Computed values

YCuAs₂ (space group P4/nmm, No. 129) | PBE | a-axis length: 3.916 Å | unit-cell parameter c: 9.885 Å; vs expt.: a = 3.888, c = 9.881 Å (293 K, diffraction)
CuAgBr2 (space group P-4m2), neutral Ag-on-Cu antisite, 32-atom cell | PBEsol | calculated largest energy gap near the Fermi level: 0.357 eV | calculated electronic gap between occupied and empty levels: 0.357 eV
Sb2Te3 (space group R-3m), sheet, 2 layers | HSE06 | conduction band minimum below the vacuum level: 4.24 eV
VOCl, sheet | PBEsol | D(E) averaged from about 0.4 eV below to about 0.4 eV above E_F: 0.746 states/eV per atom | electron spin polarization in an energy window around E_F: 98.36 % | maximum local spin moment: 1.797 Bohr magnetons
GeC₃Si₁₂ (space group Pm, No. 6) | PET-OMAD-S (machine-learned potential) | arithmetic mean of the Voigt and Reuss shear moduli: 52.53 GPa | Young's modulus (Voigt–Reuss–Hill average): 134.8 GPa | Γ-point frequency of the computational cell's topmost phonon branch: 743.1 cm⁻¹ | enthalpy of mixing ΔH_mix from the R3m end members GeSi₃ and CSi₃: 57.79 meV atom⁻¹
GeC, neutral carbon-on-germanium antisite defect in a sheet, 32-atom cell | r2SCAN | conduction band minimum below the vacuum level: 3.11 eV
alpha-MoSi2 (space group I4/mmm) | PBEsol | D(E) averaged from about 0.4 eV below to about 0.4 eV above E_F: 0.129 states/eV per atom
beta-Si₃N₄ | SevenNet-l3i5 (machine-learned potential) | formation enthalpy: -1.14 eV per atom; vs expt.: formation enthalpy = -828 kJ/mol (powder, 298.15 K, fluorine combustion calorimetry)
CaFe₂P₂, (101) film, about 7 Å thick, with Sb for the outermost P | r2SCAN (remark: doubtful) | work function: 4.72 eV
3R-MoSe₂, sheet, 5 layers | PBE+D3(BJ) | directionally averaged hole effective mass (harmonic mean): 0.873 m₀
MoSSe (space group Pm, No. 6), sheet, 2 layers | HSE06@PBE | calculated VBM–CBM gap: 1.48 eV; vs expt.: MoSSe (Janus 1H monolayer, P3m1): optical gap = 1.75 eV (monolayer, 77 K, photoluminescence)
ordered Hf₀.₇₅Zr₀.₂₅O₂ (space group P4̄m2, No. 115), neutral zirconium monovacancy, 48-atom cell, from the pure elements | PBEsol (remark: doubtful) | formation enthalpy: 17.37 eV